Computed values

r²SCAN+SOC run on ScAsTe(010) surface (No. 62), 9.7 Å film (remark: doubtful: it includes the strain energy of another functional's geometry) finished: surface energy σ = 1.0 J m-2
DFT-HSE06 run on Rh₁₁CdTa₄ (No. 38), close pair (remark: doubtful: it includes the strain energy of another functional's geometry) finished: pair interaction energy (negative = attractive) = -0.235 eV
DFT-r2SCAN run on Ag₂GeSTe₂(100) surface (No. 36), 6.5 Å film finished: electron affinity (EA) = 4.3 eV
DFT-HSE06 run on orthorhombic AlAgO₂, sodium substitutional on silver, 1 in 8 finished: theoretical width of the largest electronic gap close to E_F = 2.539 eV, theoretical HOMO-LUMO gap = 2.539 eV; vs experimental value: undoped AlAgO2 (Pna21): band gap = 2.83 eV
vdW-DF-cx run on rocksalt InAs(110) surface (No. 225), 12.0 Å film finished: work function = 4.7 eV; vs experimental value: InAs (F-43m): work function = 4.9 eV (single crystal, (110) face, n-type)
DFT-HSE06 run on VO₂ (No. 87) finished: net magnetic moment μ = 0.3 μB/atom
DFT (LDA) run on MoZr₂Si₂ (No. 127), neutral molybdenum vacancy, 30-atom cell finished: density of states within about 0.4 eV of the Fermi energy = 0.447 states/eV per atom
DFT-PBEsol run on B2 RuTi, silicon substitutional on titanium, 1 in 16 finished: density of states within about 0.4 eV of the Fermi energy = 0.270 states/eV per atom
DFT-HSE06 run on VGdO₄, slab model of the (100) surface, about 7 Å thick, with S for the outermost O finished: ionization potential (IP) = 6.9 eV
MACE-MPA-0 (machine-learned potential) run on SnTi₂ (No. 194), lutetium substitutional on tin, 1 in 12 finished: substitutional energy = 2.3 eV
DFT-r2SCAN run on GaNi₂La(101̄0) surface (No. 194), 14.4 Å film finished: surface energy σ = 1.7 J m-2
DFT-r2SCAN run on NiMoTi₂(110) surface (No. 123), 4.4 Å film finished: work function = 4.3 eV
DFT-r2SCAN run on Mg2AlGa3O8 (R-3m) finished: enthalpy of formation = -2.6 eV atom⁻¹
PET-OMat-S (machine-learned potential) run on LiBaAs (P-6m2), Sr substituting for Ba, 1 in 8 finished: substitutional energy = 0.0 eV
PET-OMAD-S (machine-learned potential) run on SnInCu (No. 216) finished: enthalpy of formation = 0.0 eV atom⁻¹
DFT-r2SCAN run on CuYbSb(112̄0) surface (No. 186), 6.7 Å film (remark: 4f levels left out) finished: ionization potential (IP) = 3.8 eV
DFT-r2SCAN run on ScSb₃Se₄Te₂, cadmium substitutional on antimony (site 3 of 3) in a sheet, 1 in 6 (remark: doubtful) finished: total spin moment per cell = 0.056 μ_B, maximum local spin moment = 0.006 μ_B
DFT-r2SCAN run on CV₂ (No. 164), iron substitutional on vanadium, 1 in 18 finished: density of states within about 0.4 eV of the Fermi energy = 0.562 states/eV per atom
DFT-HSE06 run on SnScBa(100) surface (No. 129), 7.4 Å film finished: work function = 3.0 eV
r²SCAN+SOC run on In₄ZnPd (No. 123), thallium substitutional on indium, 1 in 16 (remark: doubtful: it includes the strain energy of another functional's geometry) finished: substitutional energy = 0.5 eV
vdW-DF-cx run on Ir₂Ru₄MoW (No. 38), neutral iridium vacancy, 32-atom cell finished: density of states within about 0.4 eV of the Fermi energy = 0.797 states/eV per atom
DFT-r2SCAN run on InGa3N4 (P-4m2), C substituting for N (next to 2 Ga and 2 In), 1 in 16 finished: lattice parameter along the a axis = 3.251 Å, c lattice constant = 9.389 Å, ⟨d_NN⟩ (dopant site, 4-fold coordination) = 2.066 Å, ΔV_atom/V_atom = 0.577 %
DFT-r2SCAN run on Mo₃WZr₂ (No. 166), neutral tungsten-on-molybdenum antisite defect, 24-atom cell finished: density of states within about 0.4 eV of the Fermi energy = 0.536 states/eV per atom
DFT-r2SCAN run on SnGe4Se4Te (R3m) finished: enthalpy of formation = -0.2 eV atom⁻¹